Formula	Space group	Method	Volume per atom [A^3/atom]	lab value
CsNaBaO₂	#164	rev-vdW-DF2	22.3	-
ScMn4Al8	I4/mmm	r²SCAN	15.5	volume = 14.99 Å³/atom (diffraction)
thallium monosulfide	#166	r²SCAN	25.3	TlS (I4/mcm): volume = 25.76 Å³/atom (diffraction)
Mg₂O(OH)₂	#164	r²SCAN+D3	8.3	-
Ti2WOs3Si3	Cm	GGA-PBE	14.3	-
half-Heusler CePdBi	-	r²SCAN	26.9	-
Ca₅Co₃O₈	#22	r²SCAN+U	12.1	-
Be₄P₂O₅F₈	#5	GGA-PBE	22.8	-